Computed values

Calculations on Cr1 Hf1 N4 Ti2 in P2/m (-0.8% biaxial strain parallel to (001)) with LDA yield a computed band gap of 0.0 eV.
Calculations on CdPbO2 in P21/m with PBE+D3(BJ) yield a density of 7.651 g/cm³, a mean distance to the nearest neighbour of 2.229 Å, a lattice constant a of 5.353 Å, a lattice constant b of 4.007 Å, a lattice constant c of 7.158 Å and a β of the conventional cell of 96.25 °.
With PBE, we obtain for N1 Tc1 in F-43m a formation energy of 0.1 eV/atom.
Measurements on FeNi (alloy, Fm-3m) find a saturation moment per atom of 1.64 μB (magnetic induction). Calculations on L10 FeNi in P4/mmm with PBE yield a net magnetic moment of 1.6 μB/atom.
Calculations on In4 S1 Se2 Te1 in Cm with PBE yield a mean electron effective mass of 0.96 m_e.
Measurements on unstrained CdS (wurtzite, P63mc) find a band gap of 2.42 eV (at Γ). With GLLB-SC, we obtain for wurtzite CdS (-2% [11-20] uniaxial strain) a computed band gap of 2.4 eV.
Calculations on Sn2Si3CGe4 in R3m (+3% biaxial strain in the (0001) plane) with PW91 yield a density of states within about 0.2 eV of the Fermi level of 0.088 states/eV per atom.
Calculations on O4 Si1 Ti1 in Cmmm (+0.5% biaxial strain parallel to (010)) with PBE yield a volume of 9 Å³/atom.
With PBEsol, we obtain for Mg1 N1 Sb1 Si1 in P3m1 (-1% [0001] uniaxial strain) a lowest optical phonon at the zone centre (negative if imaginary) of 113.2 cm⁻¹.
Calculations on TiNi2Au in Fm-3m with r2SCAN yield a density of states within about 0.2 eV of the Fermi level of 0.943 states/eV per atom and a mean Fermi velocity of 3.391 10⁵ m/s.
With AM05, we obtain for Hf1 O3 Pb1 in Pnma (remark: doubtful: it includes the strain energy of another functional's geometry) an energy relative to the Pm-3m structure of -34.76 meV/atom.
Calculations on B13Si2 in R-3m with PBE (remark: without LO-TO splitting) yield a highest zone-center phonon frequency of 999 cm-1.
Calculations on Al3 Ni2 Y1 in P6/mmm with PBEsol yield a volume of 16 Å³/atom.
With PBEsol, we obtain for MoSSe in P63mc (remark: doubtful: it includes the strain energy of another functional's geometry) an energy relative to the P3m1 order of -4.393 meV/atom.
Experimentally, O2 Zr1 (Pca21) has a = 5.26, b = 5.068, c = 5.077 Å (diffraction, on the paper's own axes). Experimentally, O2 Zr1 (phase not stated) has a density of 5.68 g/cm³ (powder, 298 K). With PBEsol, we obtain for O2 Zr1 in Pca21 a lattice constant a of 5.258 Å, a lattice constant b of 5.054 Å, a lattice constant c of 5.073 Å, a density of 6.071 g/cm³, a mean distance to the nearest neighbour of 2.068 Å and a shortest distance from Zr to its first shell of neighbours of 2.037 Å.
With PBE, we obtain for Ag1 Cu1 O1 in Cmcm a formation energy of -0.3 eV/atom.
With r2SCAN, we obtain for Ba1 O6 Sn1 Ti2 in Amm2 a density of 5.765 g/cm³, a mean distance to the nearest neighbour of 1.990 Å, a lattice constant a of 7.819 Å, a lattice constant b of 5.670 Å, a lattice constant c of 5.818 Å and a mean distance from the Sn site to its 5 nearest neighbours of 2.449 Å.
Calculations on S2 Sn3 Te1 in I4/mmm with LDA yield a density of 5.909 g/cm³, a mean distance to the nearest neighbour of 2.842 Å, a lattice constant a of 4.185 Å, a lattice constant c of 17.58 Å and a mean distance from the Sn site to its 6 nearest neighbours of 2.952 Å.
Experimentally, unstrained CaF2 (fluorite, Fm-3m) has a highest zone-centre phonon of 320 cm⁻¹ (Raman spectroscopy). Calculations on cubic CaF2 (+0.75% [110] uniaxial strain) with PBE (remark: without LO-TO splitting) yield a highest zone-center phonon frequency of 312 cm-1.
Calculations on As1 Br1 N1 Na1 in R3m with r2SCAN (remark: doubtful) yield a hole mass (harmonic mean over directions) of 0.632 m_e.
With PBEsol, we obtain for As1 Ga2 In2 Sb3 in Cm (+0.5% biaxial strain parallel to (001)) a longest distance from Ga to its first shell of neighbours of 2.680 Å and a strain normal to the (001) plane of -0.406 %.
Calculations on ordered AlSb0.25P0.75 in P-43m with MACE-MPA-0+D3(BJ) (machine-learned potential) (remark: without LO-TO splitting) yield a highest zone-center phonon frequency of 401 cm-1.
With PET-OMat-S (machine-learned potential), we obtain for ordered Cd0.5Hg0.5S in Pmm2 (-1% biaxial strain parallel to (100)) an energy relative to the unstrained cell of 1.346 meV/atom and a mean in-plane stress, positive in tension of -0.817 GPa.
Calculations on SnCdSeTe in R3m with rVV10 (remark: without LO-TO splitting) yield a highest zone-center phonon frequency of 124 cm-1.
With PBEsol, we obtain for Hf1 N3 Zr2 in P-3m1 a lowest optical phonon at the zone centre (negative if imaginary) of 125.5 cm⁻¹.
With r2SCAN, we obtain for a free-standing 2D crystal of H2 O2 Zn1 (biaxial strain ε∥ = +1%) an energy relative to the unstrained cell of 1.069 meV/atom and a mean in-plane stress, positive in tension of 0.963 N/m.
Calculations on ordered Si0.5Ge0.5 in P-6m2 (+2.4% biaxial strain parallel to (10-10)) with Tersoff (force field) yield a volume of 22 Å³/atom.
Calculations on Ge1 K1 Ni1 O4 in Cc with PBE+U yield a formation energy of -1.7 eV/atom.
Calculations on Al1 Cr2 N4 W1 in P3m1 with PBE (remark: doubtful) yield a density of states within about 0.4 eV of the Fermi level of 0.614 states/eV per atom.
With PBE, we obtain for Mo3 Pt1 Se5 Te3 in P3m1 a density of states within about 0.4 eV of the Fermi level of 0.236 states/eV per atom.
With PBEsol, we obtain for Al2 Co1 Ti1 in R3m a resistivity times mean free path, ρλ (in the basal plane) of 11.31 10⁻¹⁶ Ω m² and a resistivity times mean free path, ρλ (along c) of 11.29 10⁻¹⁶ Ω m².
Calculations on ordered Ge0.25Si0.75O2 in Cmmm (shear strain of +3.38% between the [010] and [001] directions) with GW (G0W0 from PBE) yield a computed band gap of 6.6 eV.